Calculated properties

Formula  Space group  Case  experiment  Functional  Remark  Result
bcc elemental ruthenium  -  -  Ru (P63/mmc): volume = 13.55 Å³/atom (diffraction)  EAM (force field)  -  mean atomic volume 13.4 A^3/atom
tetragonal trilithium vanadate  I4̄2m, #121  -  -  DFT (r2SCAN)  -  enthalpy of formation -2.59 eV per atom
trigonal BaRhO₆Br  P312, #149  -  -  DFT (r2SCAN)  -  B0 102 GPa
Nb  Im-3m  -1.6% biaxial strain in the (110) plane  -  hybrid DFT (HSE06)  -  DOS within ~0.2 eV of EF 1.253 states/eV per atom; mean Fermi velocity ⟨vF⟩ 6.636 10⁵ m/s; elastic strain energy 3.118 meV/atom; ⟨σ∥⟩ (tension positive) -1.834 GPa
tetragonal Pb₂HfZrO₆  P4/mmm, #123  -  -  DD-r2SCANH  -  theoretical lowest direct bandgap 3.832 eV
tetragonal SrHg₃Ga  I4mm, #107  -  -  GAM  doubtful: it relaxed to a cell whose proportions differ from the given one's by over 8%  enthalpy of formation 0.04 eV per atom
M-diniobium pentoxide  -  under uniaxial strain of -1% in the [110] direction  unstrained Nb2O5 (orthorhombic, Pbam): band gap = 3.5 eV  hybrid DFT (HSE06)  -  theoretical lowest direct bandgap 3.377 eV; elastic strain energy 1.310 meV/atom; tension-positive uniaxial stress -3.043 GPa
rhombohedral Zn₂Sc₃AlO₈  R3̄m, #166  -  -  DFT-PBEsol  -  enthalpy of formation -2.90 eV per atom
orthorhombic RbNaMgCdBi₂  Pmm2, #25  -  -  r2SCAN+SOC  doubtful: it includes the strain energy of another functional's geometry  enthalpy of formation -0.45 eV per atom
VIr2Zn  P4/mmm  -  -  MACE-MPA-0 (machine-learned potential)  -  enthalpy of formation -0.40 eV per atom
orthorhombic Nb₆Cr₂Sn  Imm2, #44  (001) in-plane biaxial strain of +3%, no out-of-plane cell relaxation  -  DFT (LDA)  -  DOS within ~0.2 eV of EF 1.107 states/eV per atom
tetragonal dicobalt boride  I4/mcm, #140  P = 2.5 GPa  Co2B (tetragonal CuAl2-type, I4/mcm) at ambient pressure: ordered moment = 0.8 μB (for Co)  DFT-PBEsol  -  DOS within ~0.2 eV of EF 1.046 states/eV per atom; spin polarization near EF -48.86 %; largest on-site spin moment 0.926 Bohr magnetons
hexagonal PbZnOTe  P6₃mc, #186  -  -  MACE-MPA-0 (machine-learned potential)  -  C44 12.10 GPa; polycrystalline Poisson's ratio ν (Hill average) 0.336; vL (polycrystal) 2.950 km s⁻¹; polycrystalline transverse sound velocity 1.465 km s⁻¹; elastic-constant Debye temperature TD 168.6 K
monoclinic ZrV₂Te₄  C2/m, #12  -  -  PET-OMat-S (machine-learned potential)  not the ground state  lowest q = 0 optical phonon frequency ν_opt (minus sign if imaginary) 60.94 cm-1
tetragonal Ti₄CoCu₈Al₃  P4/mmm, #123  -  -  DFT-PBEsol  -  lowest q = 0 optical phonon frequency ν_opt (minus sign if imaginary) 50.10 cm-1
trigonal Pb₅HgS₃Te₃  P3m1, #156  -  -  DFT-PBEsol  -  absorption edge at α = 10 μm⁻¹ 0.881 eV; R at 589 nm 60.04 %; optical constant n at 589 nm 5.314; 589 nm extinction coefficient 3.650; optical constant n at 193 nm 1.231; 193 nm extinction coefficient 1.704